DFT results

Ge5Si3 in Pmm2, no. 25, -0.75% uniaxial strain along [100] by HSE06@PBE (remark: doubtful: the k-points may have missed a band edge, or a crossing of bands) → calculated band gap 1.04 eV
NiPtRu2 in P4mm, no. 99, -1.2% biaxial strain in the (001) plane by MACE-MPA-0 (machine-learned potential) → volume 13.5 Å³ per atom
Fe3SO6 in R3 by rSCAN → magnetic moment 0.40 μB per atom
C3HfTaW in Imm2, no. 44 by DFT-LDA → calculated band gap 0.00 eV
Al2CoRu in P4/mmm, no. 123 by WC → density of states within about 0.2 eV of the Fermi level 0.572 states/eV per atom, mean Fermi velocity 4.191 10⁵ m/s
GeNBr, sheet, on the lattice of SnNBr by HSE06@PBE → electron affinity 6.14 eV
GeSiVZr in Pmm2, no. 25 by GGA-PBEsol → density 6.304 g/cm³, mean distance to the nearest neighbour 2.561 Å, lattice constant a 3.615 Å, lattice constant b 7.318 Å, lattice constant c 4.837 Å, mean distance from the V site to its 10 nearest neighbours 2.729 Å
MoNbSe8W2 in P3m1, no. 156, at 4 GPa by GFN1-xTB (tight binding) → density of states within about 0.4 eV of the Fermi level 0.297 states/eV per atom
C2NbSi in P3m1, no. 156 by r²SCAN → lattice constant a 3.206 Å, lattice constant c 16.46 Å, density 4.930 g/cm³, mean distance to the nearest neighbour 1.963 Å, shortest distance from C to its first shell of neighbours 1.886 Å, longest distance from C to its first shell of neighbours 2.180 Å
lonsdaleite (carbon), -4.5% biaxial strain in the (10-10) plane by non-SCC DFTB (tight binding) → volume 5.2 Å³ per atom; vs lab value: unstrained C (P63/mmc): volume 5.66 Å³/atom (diffraction)
NiAs-type molybdenum mononitride in P63/mmc, no. 194, +0.8% biaxial strain in the (11-20) plane by GGA-PBEsol → lattice constant a 2.844 Å, lattice constant c 5.691 Å, density 9.225 g/cm³, mean distance to the nearest neighbour 2.167 Å, shortest distance from N to its first shell of neighbours 2.167 Å, longest distance from N to its first shell of neighbours 2.170 Å; vs lab value: unstrained MoN (hexagonal): density 9.2 g/cm³ (298 K)
GaInN2 in P3m1, no. 156 by HSEsol → calculated band gap 1.28 eV; vs lab value: In0.5Ga0.5N (alloy, wurtzite, P63mc): band gap 1.75 eV (film, 295 K, optical absorption)
PtCuAl4 in Cmmm, at 12 GPa by GGA-PBE → density of states within about 0.2 eV of the Fermi level 0.321 states/eV per atom
BrCu2N2Ta in P-6m2, no. 187 by DFT-LDA → formation energy -0.38 eV per atom
AlN4ScY2 in Cm, no. 8 by r²SCAN → calculated band gap 1.00 eV
As3Ga2In in I-4m2, no. 119 by r²SCAN → calculated smallest direct gap 0.503 eV